Crystal  Space group  Case  Theory  Remark  Result  observed
CdZnTe2  P3m1  Hg substituting for Zn, 1 in 9  DFT-HSE06  -  theoretical widest DOS gap near the Fermi level E_F 1.484 eV; theoretical HOMO-LUMO gap 1.484 eV  -
copper(I) tetracyanoborate (CuBC4N4)  P-43m, No. 215  chlorine dopant on a copper site (Cl_Cu), on 1 of 4 sublattice sites  DD-RSH-CAM  -  theoretical widest DOS gap near the Fermi level E_F 6.174 eV; theoretical HOMO-LUMO gap 6.174 eV  -
RhScZn4  F-43m, No. 216  -  DFT-HSE06  -  theoretical widest DOS gap near the Fermi level E_F 0.564 eV; theoretical HOMO-LUMO gap 0.564 eV  -
BiCl6CuTl  C2, No. 5  neutral oxygen at an interstitial site (O_i), calculated in a cell of 27 atoms  r²SCANh  -  theoretical widest DOS gap near the Fermi level E_F 1.996 eV; theoretical HOMO-LUMO gap 1.829 eV; net magnetic moment of the simulation cell (spin only) 3 μ_B; highest spin magnetic moment among all atomic sites 0.626 μ_B  -
Mo2SSe3  Pmm2  neutral S vacancy, 48-atom cell  M05-2X  -  theoretical widest DOS gap near the Fermi level E_F 2.957 eV; theoretical HOMO-LUMO gap 2.957 eV  -
bixbyite gallium sesquioxide  -  neutral gallium-site vacancy (V_Ga) (site 1 of 2), calculated in a cell of 40 atoms  HSE06@PBE  -  theoretical widest DOS gap near the Fermi level E_F 2.277 eV; theoretical HOMO-LUMO gap 1.145 eV; net magnetic moment of the simulation cell (spin only) 3 μ_B; highest spin magnetic moment among all atomic sites 0.367 μ_B  undoped Ga2O3 (beta, monoclinic, C2/m): band gap 4.6 eV (powder, 300 K, diffuse reflectance)
ordered Sr0.5Ca0.5Ga2O4  Imm2, No. 44  -  AK13  -  theoretical widest DOS gap near the Fermi level E_F 4.809 eV; theoretical HOMO-LUMO gap 4.809 eV  -
ordered Mg0.4Cd0.6S0.2Te0.8  Cm, No. 8  copper dopant on a cadmium site (Cu_Cd) (site 1 of 3), on 1 of 9 sublattice sites  DD-PBE0  -  theoretical widest DOS gap near the Fermi level E_F 1.315 eV; highest spin magnetic moment among all atomic sites 0.164 μ_B  -
Zn3S2Te  P63mc  Sb substituting for Te, 1 in 6  DFT-HSE06  doubtful: the k-mesh, or the interpolation on it, may be too coarse  theoretical widest DOS gap near the Fermi level E_F 0.556 eV  -
tellurium(IV) iodide (TeI4)  P-1, No. 2  chlorine dopant on an iodine site (Cl_I) (1-fold site), on 1 of 24 sublattice sites  DD-RSH-CAM  -  theoretical widest DOS gap near the Fermi level E_F 1.920 eV; theoretical HOMO-LUMO gap 1.920 eV  -
ordered In0.75Al0.25P0.25As0.75  Pm, No. 6  neutral indium self-interstitial (In_i), calculated in a cell of 32 atoms  DFT-HSE06  -  theoretical widest DOS gap near the Fermi level E_F 0.528 eV; theoretical HOMO-LUMO gap 0.000 eV  -
BiGaSe3  P-1, No. 2  neutral selenium-site vacancy (V_Se) (next to 3 Bi), calculated in a cell of 30 atoms  DFT-HSE06  -  theoretical widest DOS gap near the Fermi level E_F 0.867 eV; theoretical HOMO-LUMO gap 0.867 eV  -
O9Te4  R-3, No. 148  selenium dopant on an oxygen site (Se_O) (site 2 of 3), on 1 of 18 sublattice sites  HSE06+D3(BJ)  -  theoretical widest DOS gap near the Fermi level E_F 2.693 eV; theoretical HOMO-LUMO gap 2.693 eV  -
M-yttrium orthotantalate  -  arsenic dopant on an oxygen site (As_O) (3-fold site), on 1 of 16 sublattice sites  DFT-HSE06  -  theoretical widest DOS gap near the Fermi level E_F 1.496 eV; theoretical HOMO-LUMO gap 1.496 eV; net magnetic moment of the simulation cell (spin only) 1 μ_B  undoped YTaO4 (C2/c): optical gap 5.0 eV (single crystal, absorption edge from Tauc plots of polarized transmittance)
LiO8Sb3  P21/c, No. 14  palladium dopant on a lithium site (Pd_Li), on 1 of 4 sublattice sites  DFT (LDA)  doubtful: the moment doesn't fit the electron count, so bands are partly filled on this k-mesh  theoretical widest DOS gap near the Fermi level E_F 0.201 eV; theoretical HOMO-LUMO gap 0.000 eV  -
Sn2S3Se  P3m1  neutral Kr interstitial, 24-atom cell  rev-vdW-DF2  -  theoretical widest DOS gap near the Fermi level E_F 0.460 eV; theoretical HOMO-LUMO gap 0.460 eV  -
zinc selenogallate (ZnGa2Se4)  P-42m, No. 111  germanium dopant on a gallium site (Ge_Ga), on 1 of 8 sublattice sites  TPSSh  -  theoretical widest DOS gap near the Fermi level E_F 0.948 eV; theoretical HOMO-LUMO gap 0.000 eV  undoped ZnGa2Se4 (phase not stated): band gap 2.2 eV (298 K, approximate)
potassium metatantalate (KTaO3)  Pm-3m, No. 221  -  DFT (LDA)  -  theoretical widest DOS gap near the Fermi level E_F 1.936 eV; theoretical HOMO-LUMO gap 1.936 eV  band gap 3.42 eV
ordered MoS0.25SeTe0.75  Cm, No. 8  -  DFT-HSE06  -  theoretical widest DOS gap near the Fermi level E_F 0.796 eV; theoretical HOMO-LUMO gap 0.796 eV  -
ε-InSe  P-6m2  -  HISS  -  theoretical widest DOS gap near the Fermi level E_F 1.474 eV; theoretical HOMO-LUMO gap 1.474 eV  band gap 1.31 eV (4 K, near-band-edge photoluminescence peak)
common salt (NaCl)  Immm, No. 71  +0.75% biaxial strain in the (110) plane  PBE0@PBE  -  theoretical widest DOS gap near the Fermi level E_F 7.189 eV; theoretical HOMO-LUMO gap 7.189 eV  unstrained NaCl (rock salt, Fm-3m): band gap 8.75 eV (mostly low-temperature values)
ordered Cd0.75Zn0.25S0.25Se0.75  Pm, No. 6  neutral zinc-on-cadmium antisite (Zn_Cd) (site 3 of 3), calculated in a cell of 32 atoms  DFT-HSE06  -  theoretical widest DOS gap near the Fermi level E_F 1.598 eV; theoretical HOMO-LUMO gap 1.598 eV  -
BiCs4Rb2Sb  P-6m2, No. 187  barium dopant on a cesium site (Ba_Cs) (next to 1 Bi, 4 Cs, 3 Rb and 3 Sb), on 1 of 16 sublattice sites  DFT-r2SCAN  -  theoretical widest DOS gap near the Fermi level E_F 0.255 eV; theoretical HOMO-LUMO gap 0.000 eV  -
InAl2As3  P3m1  -  RS-DDH  -  theoretical widest DOS gap near the Fermi level E_F 1.436 eV; theoretical HOMO-LUMO gap 1.436 eV  -
calcium scandium oxide (CaSc2O4)  I41/amd, No. 141  -  DFT-r2SCAN  -  theoretical widest DOS gap near the Fermi level E_F 4.299 eV; theoretical HOMO-LUMO gap 4.299 eV  -
rock-salt zinc monoxide  -  -  DFT (LDA)  -  theoretical widest DOS gap near the Fermi level E_F 1.091 eV; theoretical HOMO-LUMO gap 1.091 eV  ZnO (wurtzite, P63mc): band gap 3.37 eV
GaAl3N4  Cc  -  MS-PBEl  -  theoretical widest DOS gap near the Fermi level E_F 3.619 eV; theoretical HOMO-LUMO gap 3.619 eV  Al0.75Ga0.25N (alloy, wurtzite, P63mc): band gap 5.25 eV (film, 300 K, deep-UV photoluminescence)
ordered Ga1.5Al1.5BP4  R3m, No. 160  nitrogen dopant on a phosphorus site (N_P) (site 1 of 8), on 1 of 24 sublattice sites  HSEsol  -  theoretical widest DOS gap near the Fermi level E_F 1.336 eV; theoretical HOMO-LUMO gap 1.336 eV  -
N2H3I3  P21/m  neutral H vacancy (site 1 of 2), 32-atom cell  HSE06+D3  -  theoretical widest DOS gap near the Fermi level E_F 1.144 eV; theoretical HOMO-LUMO gap 1.144 eV; net magnetic moment of the simulation cell (spin only) 1 μ_B; highest spin magnetic moment among all atomic sites 0.491 μ_B  -
AcN4PZn2  I-42m, No. 121  arsenic dopant on a nitrogen site (As_N), on 1 of 16 sublattice sites  TM  -  theoretical widest DOS gap near the Fermi level E_F 1.389 eV; theoretical HOMO-LUMO gap 1.389 eV  -
Bi2Ge3O9  P63/m, No. 176  sulfur dopant on an oxygen site (S_O) (next to 1 Ge), on 1 of 18 sublattice sites  TASK  -  theoretical widest DOS gap near the Fermi level E_F 4.465 eV; theoretical HOMO-LUMO gap 4.465 eV  -
HgTe  P3221  V substituting for Hg, 1 in 12  HISS  -  theoretical widest DOS gap near the Fermi level E_F 1.295 eV; theoretical HOMO-LUMO gap 1.295 eV; net magnetic moment of the simulation cell (spin only) 3 μ_B; highest spin magnetic moment among all atomic sites 2.789 μ_B  undoped HgTe (zincblende, F-43m): band gap 0.0 eV (298 K, zero-gap, direct)